Crystal & Space group & Case & Method & Remark & Result & experiment \\
\hline
NiBr2 & P-3m1 & started as C2/m & DFT-LDA & - & mean atomic volume 21.7 A^3/atom & NiBr2 (R-3m): volume = 24.21 Å³/atom (diffraction) \\
Ti$_{3}$GeO$_{8}$ & Cmmm, No. 65 & -2.4% biaxial strain in the (010) plane & MACE-MPA-0 (machine-learned potential) & - & strain energy per atom 22.05 meV per atom; average in-plane stress (tensile positive) -14.88 GPa & - \\
InSc$_{2}$YN$_{4}$ & I$\bar{4}$m2, No. 119 & - & DFT (PBE) & - & theoretical direct gap E$_{g}$,dir 0.784 eV & - \\
MoNbS$_{4}$ & Cm, No. 8 & - & rev-vdW-DF2 & - & formation enthalpy -1.14 eV/atom & - \\
W$_{4}$S$_{7}$Se & P3m1, No. 156 & at 1 GPa & DFT (PBE) & - & electron effective mass m* 0.52 m₀ & - \\
HgCo$_{2}$Ti & Fm$\bar{3}$m, No. 225 & on the lattice of TiCo2Sn & DFT (PBE) & - & Fermi-surface average of v$_{F}$ 2.706 10⁵ m/s; arithmetic mean of the Voigt and Reuss shear moduli 45.54 GPa; Young's modulus (Voigt–Reuss–Hill average) 124.7 GPa; C11 194.4 GPa; C12 141.2 GPa; C44 65.23 GPa & - \\
Mg$_{2}$HgS$_{2}$Se & P3m1, No. 156 & - & PET-OMat-S (machine-learned potential) & - & bulk elastic modulus 50 GPa & - \\
RbAsF6 & R-3 & - & DFT (PBE) & doubtful & lattice parameter c 15.55 angstrom & - \\
In2CuSn & C2/m & at 0.5 GPa & PBEsol+D3(BJ) & - & density of states within about 0.2 eV of the Fermi energy 0.378 states/eV per atom; Fermi-surface average of v$_{F}$ 11.40 10⁵ m/s & - \\
layered NbLiO$_{2}$ & - & - & WC & - & theoretical direct gap E$_{g}$,dir 1.644 eV & - \\
Ni$_{2}$OS & P3m1, No. 156 & - & DFT (PBE) & doubtful: it includes the strain energy of another functional's geometry & formation enthalpy -0.40 eV/atom & - \\
InGaAlP3 & P3m1 & - & PET-MAD-S 1.6+D3(BJ) (machine-learned potential) & - & C44 36.18 GPa; Hill-averaged Poisson ratio 0.271; H$_{V}$ (empirical estimate) 6.228 GPa; v$_{L}$ (polycrystal) 5.823 km s⁻¹; speed of sound (shear waves, polycrystal) 3.266 km s⁻¹; Debye temperature from elastic constants 387.4 K & - \\
BiLi$_{6}$AgO$_{6}$ & R$\bar{3}$m, No. 166 & - & DFT (PBE) & - & theoretical band-gap energy 0.62 eV & - \\
Ga4PAs3 & Pm & at 1 GPa & HSE06@PBE & - & theoretical direct gap E$_{g}$,dir 1.546 eV & Ga4PAs3 (alloy, F-43m): band gap = 1.72 eV (film, photoluminescence) \\
zeta phase Zn$_{13}$Fe & - & -1% biaxial strain in the (001) plane & DFT-LDA & - & net spin moment 0.02 μ_B/atom & - \\
PbLa$_{3}$ & Pm$\bar{3}$m, No. 221 & - & DFT (PBEsol) & - & lowest optical phonon frequency at Γ (imaginary shown as negative) 79.42 cm-1 & - \\
MoNb$_{2}$TaC$_{3}$ & R3m, No. 160 & - & r2SCAN+SOC & doubtful: it includes the strain energy of another functional's geometry & formation enthalpy -0.60 eV/atom & - \\
Ca$_{2}$K$_{3}$SbO$_{6}$ & Fddd, No. 70 & -2.4% uniaxial strain along [010] & MACE-MPA-0+D3(BJ) (machine-learned potential) & - & strain energy per atom 3.615 meV per atom; tension-positive uniaxial stress -3.340 GPa & - \\
CoFe & Cmmm & +1.5% uniaxial strain along [100] & DFT (PBEsol) & - & maximum first-shell bond length around iron 2.441 angstrom; average transverse strain -0.564 % & - \\
α-B$_{6}$O & - & -1.6% uniaxial strain along [1-100] & DFT (PBEsol) & doubtful & orientationally averaged effective hole mass (harmonic average) 0.552 m₀ & - \\
K2TaNbO6 & P4mm & -1% biaxial strain in the (001) plane & GW (G0W0@PBE) & - & theoretical band-gap energy 2.85 eV & unstrained KTa0.5Nb0.5O3 (alloy): band gap = 3.6 eV \\
CsCl-type PtSc & - & - & optB86b-vdW & doubtful & density of states within about 0.2 eV of the Fermi energy 0.571 states/eV per atom; Fermi-surface average of v$_{F}$ 7.772 10⁵ m/s & - \\
TaAlO$_{4}$ & Cmc2$_{1}$, No. 36 & - & DFT (PBE) & - & mean atomic volume 12.1 A^3/atom & TaAlO4 (C2/m): volume = 11.73 Å³/atom (diffraction) \\
Cs$_{3}$As & Fm$\bar{3}$m, No. 225 & at 2 GPa & DFT (PBEsol) & - & theoretical direct gap E$_{g}$,dir 1.127 eV & - \\